{"formula": "O₈Pb₂TeU", "sg": "P2₁/c", "xc": "r2SCAN+rVV10", "magnetic moment [μB per atom]": 0.00}
{"formula": "Cu₃La₃Pd", "sg": "Cmcm", "case": "(010) surface", "xc": "DFT-r2SCAN", "surface energy γ [J/m2]": 0.96}
{"formula": "FeGeTa₄", "sg": "P4/mcc", "xc": "DFT-r2SCAN", "highest magnetic moment on any atom [μB]": 1.46, "magnetization [T]": 0.00, "absolute value of the spin polarization at E_F [%]": 0.00, "ferromagnetic stabilization energy relative to the lowest competing magnetic order [meV per magnetic atom]": -16}
{"formula": "CuMn₂Te₄", "sg": "Fd3̄m", "xc": "DFT-r2SCAN", "rigidity modulus [GPa]": 19, "elastic modulus [GPa]": 50}
{"formula": "MoO₄Sc", "sg": "P1̄", "xc": "DFT-r2SCAN", "mean specific surface energy of the Wulff polyhedron [J/m2]": 0.975, "area fraction of the dominant facet family in the Wulff shape [%]": 21, "Wulff shape flatness": 1.12, "crystal elongation from the Wulff construction": 1.31, "Wulff shape sphericity Ψ": 0.91, "5 nm particle formation energy [eV/atom]": -2.716}
{"formula": "Ag₈Bi₇F₃₂Sc", "sg": "I4/mmm", "xc": "r2SCAN0", "average volume per atom [Å3/atom]": 14.7}
{"formula": "KLaO₄Si", "sg": "Pnma", "xc": "r2SCAN+U ΔSCF, scaled to measurement", "estimated lowest 4f→5d absorption energy of Ce³⁺ [eV]": 3.71}
{"formula": "wurtz-kesterite Li₂S₄SnZn", "experiment": "Li2S4SnZn (phase not stated): density 3.173 g/cm³ (calculated from X-ray cell)", "xc": "r2SCAN+rVV10", "density ρ [g/cm³]": 3.21, "formation energy with respect to competing phases [meV atom⁻¹]": -5, "cohesive energy [eV/atom]": 3.64}
{"formula": "Nb₅Si₄", "sg": "Pnma", "xc": "DFT-r2SCAN", "E_f [eV/atom]": -0.65}
{"formula": "La2ZnO4", "sg": "P42/ncm", "xc": "DFT-HSE06", "calculated smallest direct gap [eV]": 3.10, "calculated band gap in the presence of spin-orbit coupling [eV]": 3.10}
{"formula": "Co₄FeNi₄", "sg": "I4/mmm", "case": "(301) surface, slab: large", "xc": "DFT-r2SCAN", "E_ads of H₂O (r2SCAN) [eV]": -0.54, "E_ads of NH₃ (r2SCAN) [eV]": -0.87, "r2SCAN adsorption energy difference (H₂O minus NH₃) [eV]": 0.33}
{"formula": "AsBeGeP", "sg": "Cc", "case": "Ga_As", "xc": "r2SCAN, against HSE06's band edges", "defect acceptor level above the valence band edge [eV]": 0.92, "depth of the defect's deepest level from the nearer band edge [eV]": 0.47}
{"formula": "BaLa₂MgO₅", "sg": "Immm", "case": "(015) surface", "xc": "DFT-r2SCAN", "surface energy γ [J/m2]": 0.87}
{"formula": "Ca₃₅N₁₂NbTe₁₈", "sg": "P1", "case": "(11̄0) surface", "xc": "r2SCAN+rVV10", "surface energy γ [J/m2]": 0.85}
{"formula": "Ga₅MgO₈", "sg": "F4̄3m", "xc": "DFT-r2SCAN", "rigidity modulus [GPa]": 69, "elastic modulus [GPa]": 183}
{"formula": "HfIn₃Mg₂", "sg": "Cmmm", "xc": "DFT-r2SCAN", "magnetic moment [μB per atom]": 0.00}
{"formula": "Pb₄Sb₃", "sg": "R3̄m", "case": "(0001) surface", "xc": "r2SCAN+rVV10", "vacuum work function [eV]": 4.17}
{"formula": "Ce3HgO", "sg": "Pm-3m", "xc": "r2SCAN+rVV10", "highest magnetic moment on any atom [μB]": 0.87, "magnetization [T]": 0.00, "absolute value of the spin polarization at E_F [%]": 0.00, "ferromagnetic stabilization energy relative to the lowest competing magnetic order [meV per magnetic atom]": -16}
{"formula": "Pd₉Sb₂Zn", "sg": "P4/mmm", "xc": "DFT-r2SCAN", "average volume per atom [Å3/atom]": 15.7}
{"formula": "Pd₇W", "sg": "I4/mmm", "case": "(116) surface", "xc": "DFT-r2SCAN", "surface energy γ [J/m2]": 1.75}
{"formula": "SrZn2O3", "sg": "Pnma", "xc": "DFT-r2SCAN", "magnetic moment [μB per atom]": 0.00}
{"formula": "HgCd4Se4S", "sg": "Imm2", "xc": "r2SCAN+rVV10", "E_f [eV/atom]": -0.63}
{"formula": "AgAlSSe", "sg": "Cc", "xc": "the study of doping limits (r2SCAN, against HSE06's band edges)", "CBM energy minus n-type Fermi-level pinning energy [eV]": 0.97, "E_pin(p-type) − E_VBM [eV]": 0.04, "doping limit (lesser of n-type and p-type) [eV]": 0.04}
{"formula": "CaNiP2O7", "sg": "P-1", "experiment": "volume 11.32 Å³/atom (diffraction)", "xc": "r2SCAN+U", "average volume per atom [Å3/atom]": 11.3}
{"formula": "As₅Ba₂Rb", "sg": "Cmc2₁", "xc": "DFT-HSE06", "calculated smallest direct gap [eV]": 1.14, "calculated band gap in the presence of spin-orbit coupling [eV]": 0.86}
{"formula": "Ca₅Ga₆O₁₄", "sg": "Cmc2₁", "case": "(221) surface", "xc": "DFT-r2SCAN", "surface energy γ [J/m2]": 1.22}
{"formula": "Na₅P₁₂Ru₁₉", "sg": "P6̄2m", "xc": "DFT-r2SCAN", "density ρ [g/cm³]": 7.64, "formation energy with respect to competing phases [meV atom⁻¹]": 41, "cohesive energy [eV/atom]": 5.13, "N(E_F) [per eV per atom]": 0.57}
{"formula": "Sc2Co21B6", "sg": "Fm-3m", "xc": "DFT-r2SCAN", "average volume per atom [Å3/atom]": 10.1}
{"formula": "Bi₂₄GeO₄₀Sn", "sg": "P23", "xc": "HSEsol", "magnetic moment [μB per atom]": 0.00}
{"formula": "Ag₃STe", "sg": "P1̄", "xc": "DFT-r2SCAN", "density ρ [g/cm³]": 6.99, "formation energy with respect to competing phases [meV atom⁻¹]": 59, "cohesive energy [eV/atom]": 2.81, "N(E_F) [per eV per atom]": 0.25}
{"formula": "As₃₂Be₁₆Ge₈MnSn₇", "sg": "P4̄", "xc": "DFT-r2SCAN", "E_f [eV/atom]": -0.22}
{"formula": "La7Tl3N2", "sg": "Cmmm", "case": "neutral N vacancy", "xc": "DFT-r2SCAN", "ΔM_tot per vacancy [μB]": 0.00}